We ran DFT-r2SCAN on Lu<sub>12</sub>Zr<sub>10</sub>O<sub>34</sub>(BO<sub>4</sub>)(PO<sub>4</sub>) in Cm and found that its calculated band gap is 3.95 eV.
We ran DFT-HSE06 on MgAl<sub>4</sub>B<sub>2</sub>O<sub>10</sub> in P2<sub>1</sub>/c and found that its calculated band gap is 8.06 eV.
We ran DFT-r2SCAN on Pd2CuB in Cmcm and found that its calculated band gap is 0.00 eV.
When Si2Te3Se in I-4 is calculated with DFT-r2SCAN, the calculated band gap is 1.96 eV.
We ran DFT-HSE06 on TlPa3O8 in P63/mmc and found that its calculated band gap is 2.74 eV.
We ran an optimally tuned hybrid with spin-orbit coupling on Cu<sub>3</sub>Al<sub>7</sub>O<sub>12</sub> in P-31m and found that its calculated band gap is 4.64 eV.
When LiBiTiO<sub>4</sub> in P2<sub>1</sub>/c is calculated with DFT-HSE06, the calculated band gap is 3.59 eV.
We ran DFT-HSE06 on CaMg<sub>15</sub>Ge<sub>16</sub>AsN<sub>31</sub> in P1 and found that its calculated band gap is 3.06 eV.
We ran DD-r2SCANH with spin-orbit coupling on Zn3BN3 in P63/mmc and found that its calculated band gap is 1.85 eV.
When LiMgZnAlS<sub>4</sub> in I-4 is calculated with G0W0 with spin-orbit coupling, the calculated band gap is 5.35 eV.
We ran DFT-HSE06 on HfSnO<sub>4</sub> in Amm2 and found that its calculated band gap is 3.25 eV.
We ran HSE06+D3 on Cs<sub>4</sub>TaAsS<sub>3</sub> in P-1 and found that its calculated band gap is 2.69 eV.
In experiments on RuSbTe (P21/c), the band gap is 0.5 eV. We ran r2SCAN+rVV10 on arsenopyrite-type RuSbTe and found that its calculated band gap is 0.95 eV.
We ran DFT-HSE06 on MgZnSe<sub>2</sub> in P-4m2 and found that its calculated band gap is 2.89 eV.
When Li<sub>2</sub>AlHO<sub>2</sub> in P-3m1 is calculated with DFT-r2SCAN, the calculated band gap is 5.76 eV.
When KBaSrYTi<sub>4</sub>O<sub>12</sub> in Pmm2 is calculated with DFT-HSE06, the calculated band gap is 3.88 eV.
We ran r2SCAN+U on Ca<sub>2</sub>MnMoO<sub>6</sub> in P2<sub>1</sub>/c and found that its calculated band gap is 1.32 eV.
When alpha-SrSiO<sub>3</sub> is calculated with DFT-HSE06, the calculated band gap is 6.42 eV.
We ran DFT-r2SCAN on Li<sub>2</sub>Cu<sub>2</sub>HgZnSnSiS<sub>8</sub> in P2 and found that its calculated band gap is 1.34 eV.
We ran an optimally tuned hybrid with spin-orbit coupling on KBaNbS<sub>4</sub> in Pnma and found that its calculated band gap is 3.64 eV.
When SrCa(O<sub>2</sub>)<sub>2</sub> in C2/m is calculated with DFT-HSE06, the calculated band gap is 5.12 eV.
We ran DFT-HSE06 on Ca<sub>2</sub>Gd<sub>3</sub>Bi<sub>3</sub>TeO<sub>13</sub> in C2/m and found that its calculated band gap is 2.43 eV.
When KFe<sub>8</sub>Sc<sub>15</sub>S<sub>32</sub> in R-3m is calculated with DFT-HSE06, the calculated band gap is 0.94 eV.
We ran DFT-r2SCAN on Co<sub>2</sub>Rh in Cmcm and found that its calculated band gap is 0.00 eV.
When LiTaO3 (near-stoichiometric ferroelectric LiTaO3, R3c) is measured, the optical gap is 4.7 eV (UV-visible-NIR absorption). When ilmenite-type LiTaO3 in R-3 is calculated with DFT-HSE06, the calculated band gap is 6.08 eV.
We ran DFT-HSE06 on Pd16Se7 in I-43m and found that its calculated band gap is 0.00 eV.
We ran DD-r2SCANH with spin-orbit coupling on Ag<sub>2</sub>HgGeS<sub>4</sub> in I-42m and found that its calculated band gap is 1.27 eV.
When Li<sub>4</sub>Mg<sub>2</sub>SiTe<sub>2</sub> in P-3m1 is calculated with DD-r2SCANH with spin-orbit coupling, the calculated band gap is 1.66 eV.
As measured, PbWO4 (I41/a) has a band gap of 3.9 eV (scheelite). When scheelite-type PbWO<sub>4</sub> is calculated with DD-r2SCANH with spin-orbit coupling, the calculated band gap is 4.92 eV.
When Ba<sub>4</sub>Ga<sub>2</sub>O<sub>7</sub> in P2<sub>1</sub>/c is calculated with DFT-HSE06, the calculated band gap is 5.04 eV.
We ran DFT-HSE06 on Li<sub>2</sub>Sb(AsF<sub>6</sub>)F<sub>6</sub> in R-3 and found that its calculated band gap is 7.89 eV.
When Ge<sub>5</sub>As<sub>4</sub> in C2/m is calculated with DFT-HSE06, the calculated band gap is 1.97 eV.